HfGeTe (P4/nmm): calculated and measured properties

Lattice constant c: lab: 8.5 Å (tetragonal) | calculated: GGA-PBEsol 8.443 Å
Lattice constant a: lab: 3.87 Å | calculated: GGA-PBEsol 3.838 Å
Density: lab: 9.88 g/cm³ (tetragonal, X-ray density) | calculated: r2SCAN meta-GGA 8.86 g/cm³; rev-vdW-DF2 9.86 g/cm³; r2SCAN+D4 9.03 g/cm³; GGA-PBEsol 10.11 g/cm³; r2SCAN+rVV10 9.91 g/cm³; GGA-PBE 9.68 g/cm³; vdW-DF-cx 10.04 g/cm³